DFT results

Experimentally, GaP (F-43m) has a volume of 20.24 Å³/atom (diffraction). With HSE06, we obtain for hexagonal GaP an average volume per atom of 20 A^3/atom.
In experiments on PdSe2 (Pbca), the volume is 21.20 Å³/atom (diffraction). Calculations on 1T-PdSe2 (space group P-3m1, no. 164) with LDA yield an average volume per atom of 19 A^3/atom.